Simulation summary

Crystal, Space group, System, Method, Remark, Result, measured
2H-molybdenum ditelluride, P63/mmc, -1% equibiaxial strain in (0001), r2SCAN+rVV10, -, atomic volume 25.4 Å³/atom, unstrained MoTe2 (P63/mmc): volume 24.96 Å³/atom (diffraction)
BiSb3Te6, Pm, -, r2SCAN+D3(BJ), -, electron effective mass 0.12 m0, -
Nb1 Sc2 Si2 V1, P-4m2, -, r2SCAN+D3(BJ), doubtful, maximum local spin moment 0.322 μB, -
C2 Si1 Ti1, P-4m2, at a pressure of 3 GPa, HSE06 hybrid DFT, -, theoretical minimum direct band gap 1.539 eV, -